| crystal | symmetry | case | functional | remark | highest optical phonon frequency at Γ [1/cm] | experiment |
|---|---|---|---|---|---|---|
| orthorhombic Al₃PAsSb | C222 | - | PET-OMat-S (machine-learned potential) | without LO-TO splitting | 388 | - |
| Cl3F | Cmc21 | at 8 GPa | rVV10 | without LO-TO splitting | 425 | - |
| monoclinic CaMg₃H₄P₄ | P2 | - | MACE-MPA-0 (machine-learned potential) | doubtful: it relaxed to a cell whose proportions differ from the given one's by over 8%; without LO-TO splitting | 2094 | - |
| trigonal Zr₃SeTe₅ | P3m1 | (0001)-plane biaxial strain: +1.6%, cell clamped out of plane | r2SCAN+D3(BJ) | without LO-TO splitting | 225 | - |
| trigonal BaInFeF₆ | P3m1 | - | r2SCAN | without LO-TO splitting | 505 | - |
| Heusler ZrRu₂Sn | - | (001) plane strained biaxially by -1% | rev-vdW-DF2 | without LO-TO splitting | 210 | - |
| delafossite YCuO2 | R-3m | -1% uniaxial strain along [11-20] | PBEsol | without LO-TO splitting | 676 | - |
| YAlO2S | P4mm | on the lattice of BiAlO2S | BLYP | without LO-TO splitting | 531 | - |
| rhombohedral Mg₂Zn₃S₄Se | R3m | - | HSE06 | without LO-TO splitting | 398 | - |
| tetragonal ordered RuAl₀.₅Ga₀.₅ | P4/mmm | - | LDA | without LO-TO splitting | 342 | - |
| 2H-WS2 | P63/mmc | - | r2SCAN+D3(BJ) | without LO-TO splitting | 444 | highest zone-centre phonon 438 cm⁻¹ (at 300 K, by infrared reflectance, on a pressed pellet) |
| trigonal Pt₃Au₂Cu | P-3m1 | - | MACE-MPA-0 (machine-learned potential) | without LO-TO splitting | 220 | - |